First-principles data

Task: estimate the DFT-HSE06 result for body-centered cubic Au.
Answer: DOS within ~0.2 eV of EF 0.232 states/eV per atom and avg. Fermi velocity vF 17.08 10⁵ m/s

Task: estimate the rVV10 result for CdPtSn2O6 [Cmmm] (+1.5% uniaxial strain along [001], other dimensions held).
Answer: DOS within ~0.2 eV of EF 0.079 states/eV per atom

Q: What does DFT-r2SCAN give for tetragonal ThNBr [P4/nmm, no. 129] (remark: without LO-TO splitting)?
A: The ω_max(Γ) is 581 1/cm.

Task: estimate the DFT-HSE06 result for SrPdSi3 [I4mm].
Answer: atomic volume 18 Å³/atom

Task: estimate the DFT-r2SCAN result for tetragonal Ga2SbSe4 [I4/m, no. 87].
Answer: a-axis lattice constant 7.691 angstrom, unit cell dimension c 6.358 angstrom, density 5.096 g cm⁻³, average distance from each atom to its closest neighbor 2.497 angstrom and average distance from Se to its 2 nearest neighbors 2.430 angstrom

Task: estimate the DFT-r2SCAN result for Ta2Nb2AsSb3 [Pmm2].
Answer: atomic volume 20 Å³/atom

Experimentally, SrAgAs (P63/mmc) has a Debye temperature of 220 K (single crystal, calorimetric, low-temperature Cp/T fit with T^3 and T^5 terms).
Q: What does DFT-r2SCAN give for hexagonal SrAgAs [P63/mmc, no. 194]?
A: The C44 is 29.55 GPa, the Voigt-Reuss-Hill Poisson ratio ν_VRH is 0.238, the longitudinal sound speed in the polycrystalline material is 4.126 km s⁻¹, the polycrystalline shear wave velocity is 2.418 km s⁻¹ and the Debye temperature from elastic constants is 273.2 K.

Q: What does DFT-HSE06 give for rhombohedral RuAg4 [R-3m, no. 166]?
A: The atomic volume is 17 Å³/atom.